Computed values

| compound | symmetry | case | theory | remark | result | experiment |
|---|---|---|---|---|---|---|
| (10-10) Y3Au2Ag3 surface | No. 189 | 19.1 Å slab | TM | - | density of states within about 0.2 eV of the Fermi level 0.742 states/eV per atom | - |
| InNbO4 | No. 13 | Ir_Nb center, 1-in-4 replacement | PBEsol | - | calculated gap between filled and empty levels 0.000 eV | - |
| ZrTe2 | No. 166 | free-standing 2D crystal, 2 ML | r2SCAN+D3(BJ) | - | mean distance to the nearest neighbour 2.905 Å; height between the outermost atoms 10.53 Å; mean spacing of the layers 6.982 Å | - |
| ScZr3Co8 | No. 160 | Ti_Sc center, 1-in-4 replacement | PBEsol | - | substitution energy 0.17 eV | - |
| Ba2ZrTiO6 | No. 225 | - | LDA | - | calculated widest gap near the Fermi level 2.284 eV; calculated gap between filled and empty levels 2.284 eV | Ba2ZrTiO6 (alloy, Pm-3m): band gap 3.3 eV (diffuse reflectance) |
| ScRh3B4 | No. 176 | Y_Sc center, 1-in-4 replacement | MS0 | doubtful: it includes the strain energy of another functional's geometry | substitution energy 0.81 eV | - |
| (110) Rh2NiAl surface | No. 225 | 4.2 Å slab | LDA | - | magnetic moment 0.38 μB/atom | - |
| Cs3TeO3F3 | No. 146 | Cl_F center, 1-in-9 replacement | r2SCAN | - | substitution energy 2.05 eV | - |
| B4N3P | No. 38 | Va_B⁰ center (next to 2 N), calculated in a cell of 64 atoms | r2SCAN | - | largest shift of a host atom 0.304 Å | - |
| (100) Cd3Zn2Te5 surface | No. 119 | 6.7 Å slab | PBEsol | - | ionization potential 5.16 eV | - |
| In4PAs2Sb | P-4m2 | Se substituting for P, 1 in 4 | HSE06 | - | calculated gap between filled and empty levels 0.000 eV | - |
| (110) AuZn2Ga surface | No. 123 | 12.3 Å slab | PBEsol | - | density of states within about 0.2 eV of the Fermi level 0.249 states/eV per atom | - |
| BeCdGe2As4 | No. 82 | In_Cd center, 1-in-5 replacement | r2SCAN | - | lattice constant a 5.680 Å; lattice constant c 11.22 Å; mean distance from the doped site to its 4 nearest neighbours 2.612 Å; change in volume per atom 0.924 % | - |
| ScGa2AlN4 | No. 65 | Fe_Ga center, 1-in-8 replacement | HSE06 | - | calculated widest gap near the Fermi level 1.854 eV; calculated gap between filled and empty levels 1.854 eV; net spin moment of the cell 5 μB; largest spin moment on one atom 4.020 μB | - |
| (11-20) Ge3C surface | No. 166 | 5.4 Å slab | PBEsol | - | density of states within about 0.2 eV of the Fermi level 0.125 states/eV per atom | - |
| Ti4NbGa3 | I4/mcm | (101) surface, 6.7 Å film | SevenNet-0 (machine-learned potential) | - | surface energy 1.69 J/m2 | - |